With r2SCAN, we obtain for TaVMoO8 in Cm (at 2.5 GPa) an electron effective mass of 1.19 m_e. With PBE, we obtain for ZrSiC2 in R3m (at 5 GPa) a theoretical band gap of 0.60 eV. As measured, FePO4 (Pnma) has an ordered moment of 4.15 μB (for Fe, at 2 K, by neutron diffraction, on a powder). Calculations on rodolicoite (iron(III) phosphate) (-1.5% equibiaxial strain in (11-20), other strain components zero) with PBE0 (remark: not the ground state) yield a largest spin moment on one atom of 4.204 μB. Measurements on KCo2In9 (P6/mmm) find a volume of 23.63 Å³/atom (293 K, diffraction). With PBEsol, we obtain for KCo2In9 in P6/mmm a volume of 22.8 Å³/atom. Calculations on ordered InAs0.75P0.25 in P-43m (+2.4% equibiaxial strain in (001), other strain components zero) with PBE yield a lowest optical phonon at the zone centre (negative if imaginary) of 54.55 cm⁻¹. With PBE0@PBE, we obtain for ordered In0.5Al0.25Ga0.25As in Pm (uniaxial [100] strain of +1.5%) a theoretical smallest direct gap of 1.601 eV. Calculations on NaFeAs2O7 in C2 with r2SCAN yield a largest spin moment on one atom of 4.180 μB. Calculations on Sn4C3Ge in P-43m with r2SCAN yield a shear modulus (Hill average) of 63.13 GPa, a Young's modulus (Hill average) of 157.2 GPa, an elastic constant C11 of 162.8 GPa, an elastic constant C12 of 72.66 GPa, an elastic constant C44 of 79.13 GPa and a Poisson's ratio (Hill average) of 0.245. Measurements on TiPd (Pm-3m) find a volume of 16.08 Å³/atom (diffraction). With PW91, we obtain for B2 TiPd a volume of 16.0 Å³/atom. Calculations on TaZrSi2 in R-3m (-1% biaxial strain in the (0001) plane) with r2SCAN yield a theoretical band gap of 0.00 eV. Calculations on ordered Sn0.75Si0.25 in P-4m2 (-4.5% equibiaxial strain in (100), other strain components zero) with PBE0 yield a theoretical band gap of 0.46 eV. With r2SCAN, we obtain for SrAu2O4 in I41/a (remark: doubtful) a hole mass (harmonic mean over directions) of 3.322 m_e. Calculations on GeSiO4 in Cmmm with PBEsol yield a theoretical smallest direct gap of 3.040 eV. With HSE06+D3(BJ), we obtain for CdSn5O6 in Cm (-1.5% uniaxial strain along [100]) a theoretical band gap of 1.10 eV. With LDA, we obtain for KBiZr2Se6 in P4/mmm (remark: doubtful: it includes the strain energy of another functional's geometry) a formation energy of -0.80 eV/atom. With HSE06, we obtain for a two-dimensional structure of chromium phosphorus tetrasulfide an ionization potential of 6.59 eV. With LDA, we obtain for YAl5N6 in P3m1 (remark: doubtful) an electron effective mass of 0.98 m_e. Calculations on manganese dibromide in C2/m ((001) biaxial strain, ε = +1.6%) with r²SCAN+rVV10 yield a longest distance from Br to its first shell of neighbours of 2.701 Å and a strain normal to the (001) plane of -1.138 %. With PBE, we obtain for strontium aluminum niobate in P4/mmm an electron effective mass of 0.40 m_e. With PBE, we obtain for PtPdSi2 in Cc ((010) biaxial strain, ε = +3%) a lattice constant a of 7.314 Å, a lattice constant b of 11.82 Å, a lattice constant c of 5.809 Å, a density of 9.464 g/cm³, a mean distance to the nearest neighbour of 2.460 Å and a shortest distance from Si to its first shell of neighbours of 2.441 Å. Calculations on GdO2 in Fm-3m (at 4 GPa) with WC yield a density of states within about 0.2 eV of the Fermi level of 0.705 states/eV per atom, a mean Fermi velocity of 2.489 10⁵ m/s, a spin polarisation near the Fermi level of 99.99 % and a largest spin moment on one atom of 6.722 μB. Calculations on Hf2WSiC4 in P3m1 (at 4 GPa) with r2SCAN yield a density of states within about 0.2 eV of the Fermi level of 0.361 states/eV per atom. With revTPSS, we obtain for Nb2Sn2S5Se3 in Cm (remark: doubtful: it includes the strain energy of another functional's geometry) a formation energy of -0.63 eV/atom. Calculations on ordered Sn0.1Si0.4Ge0.5 in Cm (uniaxial [001] strain of +2.4%) with GFN1-xTB (tight binding) yield a theoretical smallest direct gap of 0.645 eV.